First-principles data

Within LDA, a nanosheet of α-TiCl3 (number of layers: 1) is found to have an electron work function of 5.30 eV.

Within PBEsol, monoclinic Lu4S5O in No. 5 is found to have an average volume per atom of 21.1 Å3/atom.

D022 NbGa3 was studied in PBE, where its average volume per atom equals 16.1 Å3/atom. In the lab, it shows a volume of 15.65 Å³/atom (293 K, diffraction).

Within MACE-MPA-0 (machine-learned potential), Hf incorporated on the Zr sublattice (Hf_Zr) in B1 ZrN (1/16 substitution) is found to have a substitutional energy of -0.19 eV.

CdHg3I2Br6 in Pmm2 was studied in MACE-MPA-0+D3(BJ) (machine-learned potential), where its ΔEf equals -0.77 eV per atom.

cubic perovskite CaTiO3 was studied in PET-OMat-S+D3(BJ) (machine-learned potential), where its average volume per atom equals 11.5 Å3/atom. As measured, CaTiO3 (Pnma) has a volume of 11.18 Å³/atom (298 K, diffraction).

Within vdW-DF-cx, a neutral interstitial B atom (B_i) in hexagonal Be2Cr in No. 194 (36-site supercell) (remark: doubtful) is found to have a density of electronic states g(E) within roughly 0.4 eV on either side of the Fermi level of 0.359 states/eV per atom.

A neutral Ga-on-In antisite defect (Ga_In) in orthorhombic InGaAlAs3 in No. 44 (30 atoms per supercell, pure elements as reference) was studied in MACE-MPA-0 (machine-learned potential), where its formation energy equals -0.24 eV.

trigonal Sn4Ge8SeS3Te8 in No. 156 was studied in PBE, where its calculated Eg equals 0.55 eV.

Within PBEsol, tetragonal Ba2WTeO8 in No. 82 (remark: doubtful) is found to have a mean nearest-neighbour (NN) distance of tellurium for a coordination number of 4 of 1.839 angstrom.

alpha-Sr2VO4 was studied in AM05, where its density of electronic states g(E) within roughly 0.2 eV on either side of the Fermi level equals 0.321 states/eV per atom, its spin polarization near the Fermi level equals 82.23 % and its largest local magnetic moment (spin contribution) equals 0.734 μB.

A neutral Ge-on-Si antisite defect (Ge_Si) in tetragonal ordered Ge0.5SiSn0.5C in No. 119 (30 atoms per supercell, pure elements as reference) was studied in PBEsol, where its formation energy equals 0.49 eV.

the (001) cubic Co surface in No. 227 (7.5 Å slab) was studied in PBEsol, where its calculated Eg equals 0.00 eV. When bulk Co (phase not stated) is measured, the band gap is 0 eV (a metal, no gap).

Within PBEsol, monoclinic YSc2Al3N6 in No. 12 is found to have a calculated width of the largest electronic gap close to EF of 0.888 eV and a calculated energy gap between occupied and unoccupied states of 0.888 eV.

the (010) monoclinic ordered GeS0.2Te0.8 surface in No. 8 (6.1 Å slab) was studied in HSE06, where its calculated Eg equals 0.73 eV.

Se incorporated on the As sublattice (Se_As) (site 2 of 4) in monoclinic ordered GaAs0.8Sb0.2 in No. 8 (1/12 substitution) was studied in LDA (remark: doubtful), where its substitutional energy equals 0.14 eV.